Calculated properties

Crystal; Space group; Case; Theory; Remark; Result; experiment
CrPd14Au; P4/mmm; 197Au Mössbauer spectrum; r²SCAN; -; "Au quadrupole splitting 0.27 mm/s; principal EFG component Vzz at the Au site 2.51 ×10²¹ V/m²; quadrupole asymmetry parameter for gold 0.00"; -
Zr3GeO8; I-42m; Ge on Zr's site, site 4d at 0 0.5 0.25, in the growth that favours it most; r²SCAN with HSE06 band edges; further charges may be stable; "defect formation energy at the valence band maximum (q = +3) -1.47 eV; defect formation energy at the valence band maximum (q = +2) -0.68 eV; defect formation energy at the valence band maximum (q = 0) 0.63 eV; defect formation energy at the valence band maximum (q = -1) 5.65 eV; defect formation energy at the valence band maximum (q = -2) 9.59 eV"; -
Br2 P2 Rb5; Cmce, no. 64; -; r²SCAN+rVV10; -; calculated direct band gap 0.22 eV; -
Br1 In5 S5; Pmn21, no. 31; -; r²SCAN + SOC; -; intrinsic thermopower at 600 K -223 μV/K; -
Pt2 Ta1 Zn2; Cmmm, no. 65; -; r²SCAN; -; "quadrupole asymmetry parameter for tantalum 0.11; principal EFG component Vzz at the Pt site -12.0 ×10²¹ V/m²; quadrupole asymmetry parameter for platinum 0.31"; -
Ir2 Mo1 Rh6; C2/m, no. 12; 193Ir Mössbauer spectroscopy; r²SCAN; -; "Ir quadrupole splitting -0.38 mm/s; principal EFG component Vzz at the Ir site -2.38 ×10²¹ V/m²; quadrupole asymmetry parameter for iridium 0.43"; -
Mn1 Pd1 Zr4; P4/mcc, no. 124; -; r²SCAN + SOC; -; "orbital moment of Mn for c-axis magnetisation 0.000 Bohr magnetons; μ_orb of Mn (spins ∥ a) -0.006 Bohr magnetons"; -
B2 H4 Li2 O8; P21/c, no. 14; at 300 K; r²SCAN+rVV10; -; Cv-weighted anharmonic phonon linewidth as % of frequency 3.7; -
MgSO4·H2O; C2/c, no. 15; at 300 K; r²SCAN; -; "lattice thermal conductivity (κl) along [100] 6.3 W/m·K; lattice thermal conductivity κl in the b direction 5.7 W/m·K; c-axis phonon thermal conductivity kph 5.1 W/m·K"; -
F1 N1 Sr2; Fd-3m, no. 227; O substituting for F, in the growth that favours it most; r²SCAN with HSE06 band edges; further charges may be stable; "defect formation energy at the valence band maximum (q = 0) 1.01 eV; defect formation energy at the valence band maximum (q = -1) 1.76 eV"; -
Au2 Bi2 Ca3; Cmmm, no. 65; 197Au Mössbauer spectroscopy; r²SCAN+rVV10; -; "Au quadrupole splitting 3.77 mm/s; principal EFG component Vzz at the Au site 35.2 ×10²¹ V/m²; quadrupole asymmetry parameter for gold 0.27"; -
Gd2W3O12; Pbcn; -; r²SCAN; -; "square root of the per-axis mean-square displacement (MSD) of Gd at 0 K 0.035 Å; square root of the per-axis mean-square displacement (MSD) of W at 0 K 0.036 Å; square root of the per-axis mean-square displacement (MSD) of O at 0 K 0.076 Å"; -
monoclinic InNbO4; -; F substituting for O, site 4g at 0.24 0.12 0.6; r²SCAN with HSE06 band edges; further charges may be stable; (+/0) donor level below the conduction band 0.81 eV; -
Cr2 O8 Sn1 Tl1; C2/m, no. 12; -; r²SCAN; -; "spin-wave stiffness coefficient 244 meV Å²; exchange constant A 0.51 pJ/m"; -
SrSnSi3O9; P-6c2; Gd on Sr's site, in the growth that favours it most; r²SCAN with HSE06 band edges; -; E_form (EF at midgap) 0.67 eV; -
Mn1 N4 Sc3; Cmmm, no. 65; -; r²SCAN + SOC; -; "orbital moment of Mn for c-axis magnetisation -0.011 Bohr magnetons; μ_orb of Mn (spins ∥ a) -0.010 Bohr magnetons"; -
Au1 K5 P2; P63/mmc, no. 194; -; r²SCAN + SOC; The undoped crystal's own electrons and holes change the coefficient by 10 μV/K or more up to 10¹⁸ per cm³ at 600 K and up to 10¹⁹ at 900 K, and the second set's often at heavier doping and lower temperature too. Those values, of which some even have their sign reversed, hang on the gap, and on giving electrons and holes the same relaxation time. r2SCAN usually makes a gap too narrow. HSE06 gives these bands a gap of 1.23 eV; "thermoelectric power of the undoped crystal parallel to the a axis at 600 K -572 μV/K; thermoelectric power of the undoped crystal parallel to the a axis at 900 K -396 μV/K; intrinsic c-axis thermopower at 600 K -716 μV/K; intrinsic c-axis thermopower at 900 K -501 μV/K"; -
Al4 Ga2 O9; P-3c1, no. 165; hole carriers; r²SCAN + SOC; -; "peak relaxation-time-normalized power factor at 600 K 32 ×10¹⁰ W/(m K² s); peak relaxation-time-normalized power factor at 900 K 36 ×10¹⁰ W/(m K² s)"; -
Sc3Hf3MnTe2; P-62m; -; r²SCAN; -; universal anisotropic index 0.62; -
MnPt6Ga; P4/mmm; -; r²SCAN + SOC; -; "orbital moment of Mn for c-axis magnetisation 0.025 Bohr magnetons; Mn orbital moment for magnetization along [110] 0.030 Bohr magnetons"; -
Ho2Au2In; P4/mbm; -; r²SCAN; -; lowest plasmon frequency 11.65 eV; -
monolayer BiOI on 1T-TaSe2; -; -; r²SCAN+rVV10 with HSE06 band edges; this method failed a lab check: a barrier's change between two contacts, against spectra; "electron barrier height 0.10 eV; hole barrier height 1.843 eV"; -
Cu1 In5; I4/mcm, no. 140; -; r²SCAN; -; energy above hull (E_hull) 63 meV atom⁻¹; -
Ge1 Sc2; P4/nmm, no. 129; -; r²SCAN; -; Weiss temperature θW 12 K; -
Ba5 In4 S7 Te4; Imm2, no. 44; hole carriers; HSE06 + SOC; -; "S at carrier concentration 1e+18 cm⁻³ and T = 300 K 464 μV/K; S at carrier concentration 1e+19 cm⁻³ and T = 300 K 266 μV/K; S at carrier concentration 1e+20 cm⁻³ and T = 300 K 84 μV/K; S at carrier concentration 1e+21 cm⁻³ and T = 300 K 22 μV/K"; -
K2NiF4-type Sr2TiO4; -; -; GW (G0W0@r²SCAN); -; calculated bandgap energy 3.79 eV; band gap = 3.33 eV (Ruddlesden-Popper n=1 layered perovskite, tetragonal, powder, UV-Vis diffuse reflectance)
As2 Ba1 O8 Zn2; P21/c, no. 14; Cr substituting for Zn, site 4e at 0.08 0.69 0.06; r²SCAN with HSE06 band edges; further charges may be stable; (3+/2+) triple donor level above the valence band 0.11 eV; -
P63/mmc K3Sb(0001) on 4H SiC(0001)A; -; -; r²SCAN+rVV10 with HSE06 band edges; -; "valence band step from SiC to K3Sb 0.22 eV; conduction band step from SiC to K3Sb -2.05 eV"; -
Ir2 Zn11; I-43m, no. 217; -; r²SCAN; -; "principal EFG component Vzz at the Ir site -4.40 ×10²¹ V/m²; quadrupole asymmetry parameter for iridium 0.00; size of the Ir NMR quadrupolar coupling CQ 86.9 MHz; highest pure quadrupole resonance frequency of iridium 43.4 MHz"; -
RbAgHg2Br6; C2/c; -; r²SCAN+rVV10; -; "principal EFG component Vzz at the Hg site -9.10 ×10²¹ V/m²; quadrupole asymmetry parameter for mercury 0.97; size of the Hg NMR quadrupolar coupling CQ 85.1 MHz; highest pure quadrupole resonance frequency of mercury 48.8 MHz"; -
Mn2 V1 Zn1; P4/mmm, no. 123; -; r²SCAN + SOC; -; "magnetic anisotropy energy density -0.52 MJ/m³; magnetocrystalline anisotropy energy -0.060 meV per magnetic atom"; -
Ag5 F7; P-1, no. 2; -; r²SCAN shifted to the HSE06 gap; -; index of refraction at 589 nm 1.18; -